Simulation summary

We ran HSE06 on Ge1 Mg1 Sb2 (I-42d, No. 122) and found that its cell volume per atom is 31.3 Å³ per atom. We ran SOGGA on ordered Pd<sub>2</sub>In<sub>0.5</sub>Ga<sub>0.5</sub>Al<sub>2</sub> (C2/m, No. 12) and found that its cell volume per atom is 16.4 Å³ per atom. We ran r²SCAN+rVV10 on MoNbW2C2 (Pm) and found that its cell volume per atom is 12.8 Å³ per atom. When the lithium copper chloride Li<sub>3</sub>CuCl<sub>4</sub> (I-42m, No. 121) is calculated with HSE06, the cell volume per atom is 20.4 Å³ per atom. We ran HSE06 on TaRuNiCu (Pmmm) and found that its cell volume per atom is 13.2 Å³ per atom. We ran PET-MAD-S 1.6 (machine-learned potential) on AlGa3SnAs2Se (Cm) and found that its cell volume per atom is 24.8 Å³ per atom. When ordered In<sub>0.5</sub>Ga<sub>0.5</sub>S<sub>0.75</sub>Te<sub>0.25</sub> (Cm, No. 8) is calculated with SCAN+rVV10, the cell volume per atom is 26.0 Å³ per atom. When the lanthanum gold selenide LaAuSe<sub>2</sub> (Pnnm, No. 58) is calculated with HSE06, the cell volume per atom is 28.9 Å³ per atom. We ran OFR2 on RbCoSe2 (I-4m2) and found that its cell volume per atom is 24.4 Å³ per atom. We ran PET-OMat-S (machine-learned potential) on CrAu3 (Pm-3m) (remark: not the ground state) and found that its cell volume per atom is 17.4 Å³ per atom. We ran r²SCAN-L on epsilon-Ti<sub>2</sub>N ((110)-plane biaxial strain: -1%) and found that its cell volume per atom is 12.1 Å³ per atom. In the lab, unstrained Ti2N (P42/mnm) shows a volume of 12.37 Å³/atom (diffraction). We ran N12 on intermetallic PdAg<sub>3</sub>Zn<sub>4</sub> (P4/mmm, No. 123) and found that its cell volume per atom is 15.2 Å³ per atom.